Calculated properties

[DFT-r2SCAN] Bi5Cu2O12 (C2/m): mean atomic volume = 13.4 Å³/atom
[DFT-r2SCAN] tetragonal SrRh4Si3 (P4/mmm, No. 123): mean atomic volume = 16.6 Å³/atom
[DFT-r2SCAN] orthorhombic Sr2CaP4 (Fdd2, No. 43): mean atomic volume = 24.9 Å³/atom
[DFT-r2SCAN] orthorhombic Sr2EuAs4 (Fdd2, No. 43): mean atomic volume = 28.0 Å³/atom
[DFT-r2SCAN] triclinic Ca4Ti4O11 (P1, No. 1): mean atomic volume = 11.9 Å³/atom
[DFT-r2SCAN] rhombohedral LiCaH3 (R-3c, No. 167): mean atomic volume = 9.7 Å³/atom
[r2SCAN+rVV10] triclinic CNS2F5 (P-1, No. 2): mean atomic volume = 14.4 Å³/atom [experiment: volume = 15.72 Å³/atom (diffraction)]
[DFT-r2SCAN] hexagonal ZrRh3Ge2 (P63/mmc, No. 194): mean atomic volume = 15.3 Å³/atom